Simulation summary

Compound; Space group; System; Functional; Remark; Result; measured
Cs2PbSnBr6; No. 123; +3.6% uniaxial strain along [100], other dimensions held; DFT-PBE; -; "average nearest-neighbor distance ⟨dNN⟩ 3.227 Å; distance from tin to the closest atom in its first coordination shell 2.937 Å; distance from Sn to its farthest first-shell neighbor 3.086 Å"; -
tetrataenite (NiFe); -; -; DFT-PBEsol; -; total magnetic moment per atom 1.58 μB/atom; Fe0.5Ni0.5 (alloy, Fm-3m): saturation moment per atom 1.65 μB (magnetisation)
Co2Ni2AlSi7; No. 42; -; DFT-PBE; -; volume 13.2 Å3/atom; -
Pt2PdNiSi4; No. 6; -; DFT-PBE; -; total DOS at the Fermi energy 0.265 states/eV per atom; -
SrCd2Ag; P4/mmm; on the lattice of SrIn2Ag; PBE+D3(BJ); doubtful; electronic density of states near the Fermi level (within about 0.2 eV) 0.474 states/eV per atom; -
WMoN2; P3m1; -; PET-OMat-S (machine-learned potential); -; wavenumber of the lowest-lying optical phonon at the Brillouin zone centre (negative if imaginary) 84.92 cm^-1; -
chromium sulfur bromide; No. 59; -; rSCAN; -; largest atomic spin magnetic moment 2.818 Bohr magnetons; ordered moment 3.09 μB (orthorhombic FeOCl-type, for Cr, 1.8 K, neutron powder diffraction)
In4GaAlP6; Cm; -; DFT-PBE; -; calculated electronic band gap 1.06 eV; -
Cu3Co3O8; No. 166; -; MS2; -; "electronic density of states near the Fermi level (within about 0.4 eV) 0.294 states/eV per atom; degree of spin polarisation around EF 36.56 %; largest atomic spin magnetic moment 2.101 Bohr magnetons"; -
tantalum monoarsenide; No. 109; -; DFT-PBEsol; -; volume 17.1 Å3/atom; -
β-strontium disilicide; -; -; DFT-r2SCAN; -; electronic density of states near the Fermi level (within about 0.2 eV) 0.260 states/eV per atom; -
perovskite TiFeO3; No. 62; +2% biaxial strain in the (100) plane; revPBE; not the ground state; largest atomic spin magnetic moment 3.678 Bohr magnetons; unstrained TiFeO3 (R-3): ordered moment 4 μB (for Fe, approximate, neutron diffraction)
face-centered cubic elemental silver; -; -; DFT-PBE; -; "elastic constant C44 41.62 GPa; VRH Poisson's ratio 0.364; longitudinal acoustic velocity (polycrystalline average) 3.578 km/s; transverse elastic wave velocity in the polycrystal 1.653 km/s; θD^el 212.3 K"; C44 44.3 GPa (single crystal, 293 K, ultrasonic), Poisson's ratio 0.38 (bulk), longitudinal speed of sound 3.65 km/s (isotropic), transverse speed of sound 1.6 km/s (0.99 fine), Debye temperature 227 K (from the heat capacity)
ordered Sn0.5Si0.5O2; No. 47; at 20 GPa; DFT-r2SCAN; -; "lattice parameter a 2.904 Å; length of lattice vector b 6.182 Å; c lattice constant 6.287 Å; ρ_calc 6.203 g/cc; average nearest-neighbor distance ⟨dNN⟩ 1.830 Å; distance from silicon to the closest atom in its first coordination shell 1.715 Å"; -
AuInSSe; R3m; -; SevenNet-l3i5 (machine-learned potential); without LO-TO splitting; highest-frequency Γ mode without LO–TO splitting 203 cm^-1; -
ordered Cd0.8Hg0.2Te; No. 44; +1.5% uniaxial strain along [100]; Stillinger-Weber (force field); -; "energy relative to the unstrained structure 1.198 meV per atom; stress along the uniaxial loading direction (positive for tension) 0.753 GPa"; -